| Formula | Symmetry | Method | Atomic volume [Å³ per atom] | lab value |
|---|---|---|---|---|
| MgV2Cl6 | R3 | r2SCAN+U | 22 | - |
| Cs$_2$FeScO$_4$ | F-43m | r2SCAN+U | 21 | - |
| KNb(AsO$_4$)$_2$ | C2/m | r2SCAN+rVV10 | 15 | - |
| CsAlGeSi4 | P42/mmc | DFT (r2SCAN) | 24 | - |
| Be$_4$Ti$_3$O$_8$ | C2/m | DFT-PBE | 9 | - |
| Pd5In4 | P4/m | DFT (r2SCAN) | 18 | - |
| Bi$_2$TeSe$_2$ | P3m1 | r2SCAN+rVV10 | 32 | Bi2TeSe2 (R-3m): volume 29.43 Å³/atom (diffraction) |
| Sc$_2$TiFeRh$_4$B$_2$ | P4/mbm | DFT (r2SCAN) | 13 | - |